Computed values

We ran PET-OMat-S (machine-learned potential) on CuCdZn5Se7 (space group R3m, #160) and found that its energy of formation is -0.6 eV per atom. When ordered AlP0.8As0.2 (space group Imm2, #44) (under 4 GPa pressure) is calculated with optB88-vdW, the theoretical smallest direct gap is 1.443 eV. We ran PET-MAD-S 1.6 (machine-learned potential) on Sr2Mg4Pt2SnPb (space group Amm2, #38) and found that its volume is 25 Å³ per atom. We ran PBEsol on ZrV2O4 (space group Imma, #74) (remark: without LO-TO splitting) and found that its top optical phonon is 647 cm⁻¹. When GaAs (space group P42/mnm) (+3.6% biaxial strain in the (001) plane, other dimensions held) is calculated with r2SCAN, the energy relative to the unstrained cell is 27.50 meV/atom and the mean in-plane stress, positive in tension is 4.734 GPa. We ran PBEsol on Hf2TiSiO8 (space group Cmm2, #35) and found that its lowest optical phonon at the zone centre (negative if imaginary) is 41.27 cm⁻¹. As measured, InPO4 (Cmcm) has a band gap of 4.5 eV (orthorhombic). We ran M05-2X on CrVO4-type InPO4 and found that its theoretical band gap is 8.2 eV. We ran PBEsol on YZr2Rh3 (space group P4/mmm, #123) and found that its volume is 18 Å³ per atom. When TaPd5 (space group Cmmm, #65) (ε_biax = +2.4% in the (010) plane) is calculated with PBEsol+DMFT, the largest lasting moment of a d shell in the paramagnet is 0.019 μB, the largest instantaneous moment of a d shell is 0.737 μB and the mass enhancement of the quasiparticles is 1.024. We ran vdW-DF-C09 on SrTi2Pt2 (space group I4/mmm, #139) and found that its density of states within about 0.2 eV of the Fermi level is 0.671 states/eV per atom. When YZrZn2 (space group P4/mmm) is calculated with r2SCAN, the lattice constant a is 3.435 Å, the lattice constant c is 6.881 Å, the density is 6.357 g/cm³, the mean distance to the nearest neighbour is 2.931 Å and the mean distance from Zn to its 9 nearest neighbours is 2.993 Å. We ran r2SCAN on K3H2F (space group Immm, #71) (under 1.5 GPa pressure) and found that its lattice constant a is 3.817 Å, its lattice constant b is 5.387 Å, its lattice constant c is 11.47 Å, its density is 1.948 g/cm³ and its mean distance to the nearest neighbour is 2.670 Å. We ran r2SCAN on Si5C3Ge2 (space group I-4m2) and found that its volume is 14 Å³ per atom. When PtAg5 (space group Cmmm, #65) is calculated with HSEsol, the density of states within about 0.2 eV of the Fermi level is 0.225 states/eV per atom. We ran PBEsol on ordered Na0.5Li0.5BeSb (space group P-3m1, #164) (uniaxial strain ε = +1.2% along [11-20]) and found that its lattice constant a is 4.132 Å, its lattice constant c is 7.865 Å, its density is 4.131 g/cm³, its mean distance to the nearest neighbour is 2.628 Å, its shortest distance from Be to its first shell of neighbours is 2.477 Å and its longest distance from Be to its first shell of neighbours is 2.781 Å. Experiment gives unstrained InGaZnO4 (phase not stated) a band gap of 3.4 eV. When InGaZnO4 (space group R3m, #160) (uniaxially strained by +2% along [0001], zero transverse strain) is calculated with PBEsol0, the theoretical band gap is 3.5 eV. When InGaYP3 (space group P63mc) is calculated with HSE06, the theoretical smallest direct gap is 1.367 eV and the hole mass (harmonic mean over directions) is 0.374 m_e. When Ba2Sn3O8 (space group C2/m, #12) is calculated with HSE06, the shortest distance from Sn to its first shell of neighbours is 2.046 Å and the longest distance from Sn to its first shell of neighbours is 2.199 Å. When ordered Cs0.75Rb0.25Cl (space group Cmmm, #65) is calculated with MS1, the mean electron mass is 0.45 electron masses. When HgSnAsSb (space group R3m, #160) is calculated with PBEsol, the lowest optical phonon at the zone centre (negative if imaginary) is 31.15 cm⁻¹. When RhNiZn2 (space group I4/mmm, #139) is calculated with LDA, the theoretical band gap is 0.0 eV. When Cs2ZnF5 (space group P4/mmm, #123) is calculated with r2SCAN+SOC, the volume is 21 Å³ per atom. When TaRuRhNi (space group Pmmm, #47) is calculated with BEEF-vdW, the density of states within about 0.2 eV of the Fermi level is 0.949 states/eV per atom and the mean Fermi velocity is 3.192 10⁵ m/s. When Ta2NbTiS8 (space group Pmm2, #25) is calculated with r2SCAN+rVV10, the volume is 20 Å³ per atom. When EuIrCuZn (space group R3m) is calculated with PBEsol+SOC, the theoretical band gap is 0.0 eV. When HfPb2O6 (space group P-31m) is calculated with MACE-MPA-0+D3(BJ) (machine-learned potential), the volume is 13 Å³ per atom. When GaN (P63mc) is measured, the thermal conductivity is 2 W/(cm K) (single crystal, 1e+18 carriers per cm³, in the basal plane, 298 K, n-type, laser flash). When unstrained GaN (P63mc) is measured, the thermal conductivity is 195 W/(m K) (300 K, handbook value) and the thermal conductivity is 200 W/(m K) (along c). When rock-salt GaN (space group Fm-3m) (-1% uniaxial strain along [001]) is calculated with r2SCAN, the lowest optical phonon at the zone centre (negative if imaginary) is 243.2 cm⁻¹, the mean lattice thermal conductivity at 300 K is 12.64 W/(m K), the lattice thermal conductivity across the c axis at 300 K is 12.48 W/(m K), the lattice thermal conductivity along the c axis at 300 K is 12.95 W/(m K) and the mean lattice thermal conductivity at 300 K with a single isotope of each element is 12.71 W/(m K). When Pd2Ga2Ge (space group P-3m1, #164) is calculated with r2SCAN, the energy of formation is -0.4 eV per atom. We ran HSE06 on HfNbW2C4 (space group Cmmm, #65) (fixed HfNbTi2C4 cell) and found that its theoretical band gap is 0.0 eV. We ran PBEsol on luzonite-type InGa3P4 (space group P-43m) and found that its energy of formation is -0.3 eV per atom. We ran r2SCAN on Au2AgNiIn2 (space group C2, #5) (ε_biax = +2% in the (010) plane) and found that its lattice constant a is 9.168 Å, its lattice constant b is 5.191 Å, its lattice constant c is 5.428 Å, its density is 11.78 g/cm³, its mean distance to the nearest neighbour is 2.654 Å and its shortest distance from Au to its first shell of neighbours is 2.610 Å. We ran r2SCAN on CaTlSbBr2Cl4 (space group C2, #5) (uniaxial strain ε = +3% along [001]) and found that its lowest optical phonon at the zone centre (negative if imaginary) is 26.96 cm⁻¹, its mean electronic relative permittivity is 3.469 and its long-wavelength refractive index (mean over directions) is 1.862.